Calculated properties

Calculations on the (201) tetragonal Sr2Nb5O9 surface [No. 123] with r²SCAN yield a specific surface energy of 1.45 J/m^2.
With r²SCAN, we obtain for the (211) tetragonal CuMnTeO6 surface [No. 102] a specific surface energy of 1.09 J/m^2.
Calculations on rhombohedral Ti2NbMo2 [No. 166] with PBEsol+DMFT at 600 K with a fixed double counting, paramagnetic yield an Eg (DMFT, paramagnetic) of 0.0 eV, a mass enhancement m*/m from DFT+DMFT of 1.10, an electronic specific heat coefficient γ per formula unit from dynamical mean-field theory of 17.6 mJ/(mol K²), a largest equal-time local moment along one axis in DMFT of 1.74 Bohr magnetons and a largest long-lived local moment of the paramagnet along a single axis from dynamical mean-field theory of 0.20 Bohr magnetons.
Experiment gives FeAl (Pm-3m) a density of 5.56 g/cm³. With r²SCAN, we obtain for FeAl [Pm-3m] (no spin) a theoretical density of 5.99 g/cm³, a cohesion energy of 4.20 eV/atom and an electronic DOS g(EF) of 1.362 per eV per atom.
With r²SCAN, we obtain for orthorhombic SrZnGe2 [No. 63] a shear modulus of 31 GPa and an E of 79 GPa.
In experiments on AgAlO2 (Pna21), the optical gap is 2.8 eV (give or take 0.1, at an unstated temperature, by diffuse reflectance, on a powder). With HSE06, we obtain for 2H delafossite silver aluminium oxide a calculated smallest direct band-gap energy Eg,dir of 4.08 eV and a calculated band gap with SOC of 2.87 eV.
Calculations on orthorhombic YFeH4 [No. 63] with r2SCAN+rVV10 yield a theoretical density of 5.11 g/cm³, a decomposition energy ΔEd (compound minus competing phases) of 46 meV atom⁻¹ and a cohesion energy of 3.57 eV/atom.
With AMSET (on r2SCAN's bands), we obtain for MgZrN2 [I41/amd] (light: sun, lifetime: 1, gap: HSE06, bands: semilocal) an electron mobility (μe) of the cell's absorber of 461.7 cm² V⁻¹ s⁻¹ and a hole mobility μp in the solar cell of 121.0 cm² V⁻¹ s⁻¹.
Calculations on Ba3CrSe5 [P63/mcm] with r²SCAN yield a net magnetization of 0.00 μB per atom.
With r2SCAN+DMFT at 600 K with U = 5.3 eV and a fixed double counting, we obtain for DyCr2Si2C [P4/mmm] (u: 5.3, double counting: fixed, bands: r2scan, kelvin: 600) (remark: 4f levels left out) a share of the density of states projected onto magnetic ions at the poorer gap edge in dynamical mean-field theory (0 if there is no gap or a wide band sets it) of 0.00 %.
Calculations on rhombohedral CaMnSe2 [No. 166] with r²SCAN yield a mean atomic volume of 23.0 Å³/atom.
With r²SCAN, we obtain for tetragonal Fe3Pt4Ag [No. 123] a theoretical density of 15.13 g/cm³, a decomposition energy ΔEd (compound minus competing phases) of 14 meV atom⁻¹, a cohesion energy of 5.22 eV/atom and an electronic DOS g(EF) of 0.61 per eV per atom.